{"compound": "monoclinic silver cadmium aluminum selenide (AgCd2AlSe4)", "space_group": "Cm", "system": "-3% strain applied along the [100] axis", "method": "PET-OMat-S (machine-learned potential)", "average volume per atom [Å^3/atom]": 27.4}
{"compound": "anatase-type SnO2", "space_group": "I4_1/amd", "measured": "SnO2 (P42/mnm): volume = 11.97 Å³/atom (diffraction)", "method": "TM", "average volume per atom [Å^3/atom]": 13.9}
{"compound": "chalcopyrite CdGeAs2", "space_group": "I-42d", "system": "-0.75% biaxial strain in the (110) plane", "method": "r2SCAN", "average volume per atom [Å^3/atom]": 25.1}
{"compound": "tetragonal Ni-Fe-Al compound Ni4FeAl5", "space_group": "P4/mmm", "method": "r2SCAN", "average volume per atom [Å^3/atom]": 11.7}